Simulation summary

| Crystal | Symmetry | System | Theory | Remark | Result | expt. |
|---|---|---|---|---|---|---|
| NbTiSiGe | #47 | - | DFT-PBE | - | formation enthalpy -0.40 eV per atom | - |
| CoPd | #12 | - | vdW-DF-cx | - | net magnetic moment μ 1.09 μB/atom | CoPd (phase not stated): saturation moment per atom 1.16 μB |
| spinel Zr3N4 | - | - | DFT-PBEsol | doubtful | incompressibility 217 GPa | Zr3N4 (I-43d): bulk modulus 217 GPa (give or take 20, corrected for porosity, by picosecond laser ultrasonics, on a porous, oxygen-bearing polycrystal) |
| Cu2AlGaO4 | #164 | - | BLYP | - | average volume per atom 11.3 Å³ per atom | - |
| RuNbO4 | #119 | - | DFT-PBEsol | without LO-TO splitting | highest Γ-point phonon frequency 607 cm^-1 | - |
| W3S4Se2 | - | atomically thin sheet, uniaxial Δa/a_0 = -1.5%, with a the shortest lattice vector | PET-OMAD-S (machine-learned potential) | - | energy difference ΔE with respect to the unstrained lattice 2.485 meV per atom; uniaxial stress as force per unit width (positive for tension) -1.899 N/m | - |
| YSc2N3 | Immm | - | DFT-r2SCAN | - | min. optical phonon freq. at Γ (imag. as negative) 161.5 cm^-1 | - |
| ErP2 | #191 | - | MACE-MPA-0 (machine-learned potential) | - | elastic tensor component C11 95.95 GPa; elastic tensor component C12 108.9 GPa; elastic tensor component C13 48.63 GPa; elastic tensor component C33 228.3 GPa; elastic tensor component C44 38.23 GPa | - |
| Ba2Hf2Se3Te3 | P-6m2 | at 2 GPa | DFT-PBEsol | - | average volume per atom 28.9 Å³ per atom | - |
| nevskite (BiSe) | #164 | - | PBE+D3(BJ) | - | average volume per atom 29.0 Å³ per atom | BiSe (Fm-3m): volume 26.87 Å³/atom (diffraction) |
| In6PAs5 | #8 | - | DFT (LDA) | doubtful: it includes the strain energy of another functional's geometry | formation enthalpy -0.20 eV per atom | - |
| In3NP2 | #156 | - | PET-MAD-S 1.6 (machine-learned potential) | - | average volume per atom 22.1 Å³ per atom | - |